DFT results

- metacinnabar (HgS): MACE-MPA-0 (machine-learned potential) volume 27 Å³ per atom [experiment: volume = 25.05 Å³/atom (diffraction)]